Sc$_{3}$Cu$_{2}$Zn (P4/mmm, tetragonal), uniaxial strain ε = +1% along [110] / DFT-HSE06 / calculated band gap: 0.00 eV
MgCu$_{2}$Se$_{2}$ (P$\bar{3}$m1, trigonal) / DFT-PBEsol / hole mass (harmonic mean over directions): 0.592 m_e / shear modulus (Hill average): 32.18 GPa / Young's modulus (Hill average): 84.87 GPa / elastic constant C11: 119.4 GPa / elastic constant C12: 63.66 GPa
Ag$_{2}$HgSnS$_{2}$Se$_{2}$ (Fmm2, orthorhombic) / BEEF-vdW / volume: 28.1 Å³/atom
MoBr$_{6}$ (P$\bar{3}$1m, trigonal), at a pressure of 4.5 GPa / TASK / calculated smallest direct gap: 0.246 eV
ordered K$_{0.5}$Na$_{0.5}$LiTe (P4mm, tetragonal) / PET-MAD-S 1.6 (machine-learned potential) / formation energy: -1.22 eV/atom
Ba$_{2}$SH$_{2}$ (P$\bar{3}$m1, trigonal), at a pressure of 6 GPa / DFT (LDA) / volume: 21.5 Å³/atom
ordered Ge$_{0.5}$Si$_{0.5}$C (P$\bar{4}$m2, tetragonal), at a pressure of 2 GPa / DFT-HSE06 / calculated smallest direct gap: 2.664 eV
AlPS$_{2}$Se$_{2}$ (P1, triclinic) / DFT-HSE06 / calculated smallest direct gap: 3.211 eV / hole mass (harmonic mean over directions): 0.953 m_e
ZnAlGaSe$_{4}$ (I$\bar{4}$, tetragonal) / DFT-PBEsol / formation energy: -0.70 eV/atom
Y6TeO12 (R-3) / DFT-HSE06 / formation energy: -3.26 eV/atom
alpha-sodium cobalt oxide, -1% equibiaxial strain in (0001) / DFT-r2SCAN / energy relative to the unstrained cell: 2.441 meV/atom / mean in-plane stress, positive in tension: -4.200 GPa
Ti2CoPtNi2Zn2 (C222) / DFT-r2SCAN / formation energy: -0.49 eV/atom
spinel silicon nitride / DFT-r2SCAN / lattice constant a: 7.731 Å / density: 4.033 g/cm³ / mean distance to the nearest neighbour: 1.803 Å / shortest distance from Si to its first shell of neighbours: 1.773 Å / longest distance from Si to its first shell of neighbours: 1.877 Å; vs experiment: a = 7.738 Å (cubic spinel (gamma), powder, quoted from earlier experiment), density 3.93 g/cm³ (cubic spinel, approximate, high-pressure phase metastable at ambient pressure)
AgCu$_{3}$Al$_{2}$ (Cmmm, orthorhombic) / DFT-PBEsol / volume: 13.3 Å³/atom
Cs$_{2}$HgClBr$_{3}$ (Immm, orthorhombic) / DFT (LDA) (remark: without LO-TO splitting) / highest zone-center phonon frequency: 221 cm-1
cassiterite (stannic oxide), -0.75% equibiaxial strain in (100) / DFT-HSE06 / lowest optical phonon at the zone centre (negative if imaginary): 125.7 cm⁻¹
La4PSbBi2 (P2/m) / HISS / volume: 33.8 Å³/atom
MgPd$_{2}$Al (Fm$\bar{3}$m, cubic) / PET-OMAD-S (machine-learned potential) / volume: 14.7 Å³/atom
IrAu$_{3}$ (Pm$\bar{3}$m, cubic) / WC (remark: doubtful) / density of states within about 0.2 eV of the Fermi level: 0.874 states/eV per atom
Cs$_{2}$SnCl$_{3}$I (I4mm, tetragonal) / DFT-PBEsol / mean electron effective mass: 0.24 m_e
SnHgZn3S3Te2 (Cm) / optPBE-vdW / formation energy: -0.45 eV/atom
Y$_{2}$CoCuC (P4/mmm, tetragonal) / DFT-PBEsol (remark: without LO-TO splitting) / highest zone-center phonon frequency: 837 cm-1
Mg$_{5}$NbO$_{6}$ (C2/m, monoclinic) / DFT-HSE06 / volume: 9.8 Å³/atom
open-framework silicon (Si24) / EDIP (force field) / lowest optical phonon at the zone centre (negative if imaginary): 17.46 cm⁻¹
Ga4PNSb2 (Pmm2) / SevenNet-0 (machine-learned potential) (remark: doubtful: it relaxed to a cell whose proportions differ from the given one's by over 8%) / shear modulus (Hill average): 10.59 GPa / Young's modulus (Hill average): 29.45 GPa / Poisson's ratio (Hill average): 0.390 / Vickers hardness (empirical estimate): 1.600 GPa / longitudinal speed of sound in a polycrystal: 3.347 km/s / transverse speed of sound in a polycrystal: 1.423 km/s
Ti$_{2}$MoCu (P4/mmm, tetragonal) / rev-vdW-DF2 / formation energy: -0.15 eV/atom
Gd3YIr6Ga2 (R3m) / SevenNet-l3i5 (machine-learned potential) / volume: 18.3 Å³/atom
MgIrCuAl (F$\bar{4}$3m, cubic) / MS2 / volume: 13.9 Å³/atom
strontium carbonate (R3m, rhombohedral), uniaxial strain ε = -1% along [1$\bar{1}$00] / BEEF-vdW / energy relative to the unstrained cell: 0.521 meV/atom / uniaxial stress, positive in tension: -1.051 GPa
CuHg$_{2}$BS$_{4}$ (I$\bar{4}$, tetragonal) / DFT-r2SCAN / formation energy: -0.33 eV/atom
Hf$_{2}$ZrN (C2, monoclinic) / DFT-PBEsol / longitudinal speed of sound in a polycrystal: 4.816 km/s / transverse speed of sound in a polycrystal: 2.623 km/s / elastic Debye temperature: 337.2 K
ordered In$_{0.5}$Al$_{0.5}$P (P3m1, trigonal), uniaxial strain ε = -0.75% along [0001] / DFT-r2SCAN / mean transverse strain: 0.158 %